Simulation summary

formula; space group; system; theory; volume [Å³ per atom]; experimental value
ThCo2; P6/mmm; -; GGA-PBEsol; 17; -
ordered Na0.5Li0.5TaO3; R32; -; GGA-PBEsol; 11; -
TiNbMo2; P2/m; -; GGA-PBEsol; 16; -
ScAlN2; R-3m; -; MACE-MPA-0 (machine-learned potential); 10; -
SiCO4; C2; at 7.5 GPa; GGA-PBEsol; 11; -
MgCd3Zn4O8; P3m1; +2% biaxial strain in the (0001) plane; MACE-MPA-0 (machine-learned potential); 14; -
Ca2NF; P-3m1; -; PBE+D3(BJ); 15; -
boron nitride (BN); P-6m2; started as P-6m2; rev-vdW-DF2; 9; BN (F-43m): volume = 5.91 Å³/atom (diffraction)